DFT results

Task: estimate the LDA result for CsMn2P2 (I4/mmm) (remark: doubtful: it includes the strain energy of another functional's geometry).
Answer: ΔH_f -0.47 eV atom⁻¹

Q: What does WC give for defect stannite HgIn2Te4?
A: The ΔH_f is -0.27 eV atom⁻¹.

Q: What does PBE+D3(BJ) give for a sheet of MoSeTe (P3m1) (1 layer)?
A: The ΔH_f is -0.34 eV atom⁻¹.

Q: What does r²SCAN give for KLiTa2O6 (R3, No. 146)?
A: The ΔH_f is -2.88 eV atom⁻¹.

Q: What does vdW-DF2 give for Mg2CdZn3O6 (R3, No. 146)?
A: The ΔH_f is -2.14 eV atom⁻¹.

Q: What does PBE give for Be3CdS3Se (R3m) (remark: doubtful: it includes the strain energy of another functional's geometry)?
A: The ΔH_f is -0.75 eV atom⁻¹.

When AuSb2 (Pa-3) is measured, the formation enthalpy is -16.2 kJ/mol (298 K, solution calorimetry in liquid Sb).
Task: estimate the PBE result for AuSb2 (Pa-3).
Answer: ΔH_f -0.08 eV atom⁻¹

Q: What does r2SCAN+D3(BJ) give for an atomically thin sheet of WMoS4 (Pmmn, No. 59) (1 layer thick)?
A: The ΔH_f is -0.94 eV atom⁻¹.

Task: estimate the PET-OMAD-S (machine-learned potential) result for Au4Cu (C2/m, No. 12).
Answer: ΔH_f -0.01 eV atom⁻¹

Task: estimate the PBE result for Ga3Al5Sb8 (Cm, No. 8).
Answer: ΔH_f -0.16 eV atom⁻¹

Task: estimate the PBEsol result for SnGeSi5C5 (Cm, No. 8).
Answer: ΔH_f 0.57 eV atom⁻¹

Q: What does PET-OMAD-S (machine-learned potential) give for CsRbMg2Cl6 (P-6m2, No. 187)?
A: The ΔH_f is -2.00 eV atom⁻¹.